At the HSE06 level, a (11-20) film of NaBiS2 (about 8 Å thick ({110} on the underlying cubic axes), with Y for the outermost Bi) shows an electron affinity of 2.03 eV. According to PBE, monoclinic HfZrTiN3 (space group C2) has an a-axis length of 5.489 Å, a cell length b of 9.499 Å and a cell parameter along the c axis of 3.170 Å. According to PBEsol, neutral carbon in an interstitial position (C_i) in monoclinic ordered PtGe0.25Si0.75 (space group Pm) (32-atom cell) has a density of states within about 0.4 eV of the Fermi energy of 0.247 states/eV per atom. At the r2SCAN level, a neutral Zn vacancy (site 1 of 3) in Zn3CdSn2O8 (space group Pm) (28-atom cell) (remark: doubtful: the cell isn't fully relaxed) shows a M_tot per cell of 1.502 Bohr magnetons and a maximum spin magnetic moment on a single atom of 0.175 Bohr magnetons. At the PBE+D3(BJ) level, a neutral molybdenum vacancy (V_Mo) (site 1 of 2) in trigonal Mo2Ta2S7Se (space group P3m1) (36-atom cell, from the pure elements) shows a formation energy E_f of 6.24 eV. At the r2SCAN level, a lead atom occupying an indium lattice site (Pb_In) in monoclinic InAl3Ga2N6 (space group Cm) (1 in 4) shows a M_tot per cell of 1 Bohr magnetons and a maximum spin magnetic moment on a single atom of 0.196 Bohr magnetons. According to PBEsol, the (100) surface of YSc2In2N5 (space group C2/m) (9.4 Å film) has a mean nearest-neighbour distance of 2.170 Å, a slab thickness between the outermost nuclei of 8.037 Å and a shortest interatomic distance of 2.012 Å. Experiment gives In (tetragonal, I4/mmm) a work function of 4.12 eV. At the PBE level, the (111) surface of In (space group Im-3m) (8.8 Å film) shows a work function of 3.83 eV. According to PBE+D3(BJ), a free-standing 2D crystal of monoclinic NbMoS4 (space group Cm) (2 layers) has a mean nearest-neighbour distance of 2.424 Å, a geometric thickness (center to center of the outermost atoms) of 9.082 Å and an average layer-to-layer distance of 5.904 Å. According to r2SCAN+D4, an antimony atom occupying a sulfur lattice site (Sb_S) (site 2 of 2) in trigonal In4TeSeS2 (space group P3m1) (1 in 8) (remark: doubtful: the moment doesn't fit the electron count, so bands are partly filled on this k-mesh) has a M_tot per cell of 0.777 Bohr magnetons and a maximum spin magnetic moment on a single atom of 0.114 Bohr magnetons. At the mBJ level, a neutral P interstitial in Ga2AlNP2 (space group Imm2) (30-atom cell) (remark: doubtful) shows a calculated widest gap in the density of states around E_F of 0.882 eV. According to PET-OMAD-S+D3(BJ) (machine-learned potential), Zn6Ga2AlBN8 (space group P1) has a bulk modulus B of 104 GPa. In the lab, Fe (Im-3m) shows a mean surface energy of 2 J/m². At the PBE+rVV10L level, bcc iron(0 0 1) surface (space group Im-3m) (4.3 Å film) (remark: doubtful: it includes the strain energy of another functional's geometry) shows a surface energy σ of 2.83 J m-2. At the PBE level, Cs4Tl3InI8 (space group P-3m1) shows an alloy formation enthalpy from the P-3m1 parent compounds CsTlI2 and CsInI2 of 0.051 meV per atom, a Hill shear modulus of 4.36 GPa, a Young's modulus (Voigt–Reuss–Hill average) of 11.68 GPa, a c11 of 15.11 GPa, a c12 of 10.40 GPa and a c13 of 9.47 GPa. At the PBEsol level, a molybdenum atom occupying a tantalum lattice site (Mo_Ta) in rhombohedral Li2TaNbO6 (space group R3) (1 in 4) (remark: doubtful) shows a maximum spin magnetic moment on a single atom of 0.364 Bohr magnetons. At the SevenNet-l3i5 (machine-learned potential) level, cubic BaSrTiSnO6 (space group F-43m) shows a volume of 13.5 A^3/atom. According to revPBE+D3(BJ), monoclinic AlInGa2Sb3As (space group Pm) has an alloy formation enthalpy from the Pm parent compounds AlInGa2Sb4 and AlInGa2As4 of 30.06 meV per atom. According to PBE, an oxygen atom occupying a fluorine lattice site (O_F) (2-fold site) in monoclinic Y4As3F3 (space group P2/m) (8.33% O) has a calculated energy of the lowest unoccupied state relative to the highest occupied state of 0.000 eV. At the PBEsol level, fluorite-type lanthanum dihydride(1 1 0) surface (5.9 Å film) shows a slab thickness between the outermost nuclei of 3.907 Å and a shortest interatomic distance of 2.297 Å. According to HSE06@PBE, rhombohedral ordered Sn0.5Si0.5C(11-20) surface (space group R3m) (10.0 Å film) has an electron affinity of 4.41 eV. According to HSE06@PBE, the (001) surface of rock-salt MgS (space group Fm-3m) (13.1 Å film) has a calculated VBM–CBM gap of 3.78 eV. According to PBE+D3(BJ), rhombohedral ordered MgS0.6Se0.4(11-20) surface (space group R3m) (8.2 Å film) has an ionization potential (IP) of 6.23 eV. At the LDA level, the (11-20) surface of ZnSnN2 (space group R3m) (3.4 Å film) shows a calculated smallest valence-to-conduction band gap at the same k-point of 1.159 eV. According to PBEsol, trigonal In3P2Sb(11-20) surface (space group P3m1) (6.5 Å film) has a surface energy σ of 0.55 J m-2. Measurements on MoS2 (P63/mmc) find an electron affinity of 4 eV. At the PBE+D3(BJ) level, a free-standing 2D crystal of rhombohedral molybdenum disulfide (5 layers) (remark: doubtful) shows an electron affinity of 4.52 eV. At the r2SCAN+SOC level, a neutral germanium vacancy (V_Ge) (site 2 of 3) in monoclinic ordered Si2.5Ge1.5C (space group Cm) (30-atom cell) shows a density of states within about 0.4 eV of the Fermi energy of 0.138 states/eV per atom. At the PBEsol level, tetragonal magnesium indium sulfide (MgIn2S4) (space group I41/amd) shows an a-axis length of 7.603 Å and a cell parameter along the c axis of 10.74 Å. At the PBEsol+SOC level, a (101) film of Hg (about 12 Å thick, with Zn for the outermost Hg) shows a density of states within about 0.2 eV of the Fermi energy of 0.269 states/eV per atom. Experimentally, In0.5Al0.5N (alloy, wurtzite, P63mc) has an optical gap of 2.56 eV (film, sputtered on sapphire, degenerate n-type 10^20-10^21 cm-3, Burstein-Moss shifted). At the LDA level, a phosphorus atom occupying a nitrogen lattice site (P_N) (site 6 of 6) in monoclinic ordered In0.5Al0.5N (space group Cm) (1 in 18) shows a calculated widest gap in the density of states around E_F of 0.736 eV and a calculated energy of the lowest unoccupied state relative to the highest occupied state of 0.736 eV. According to PET-OMat-S (machine-learned potential), tetragonal niobium phosphide (NbP) (space group I41md) has a volume of 16.2 A^3/atom. Experiment gives Al (Fm-3m) a volume of 16.60 Å³/atom (diffraction). According to PBE, hcp aluminum has a volume of 16.7 A^3/atom. According to PBE, orthorhombic ZrPtSiGe (space group Pmn21) has an E_form of -0.62 eV atom⁻¹.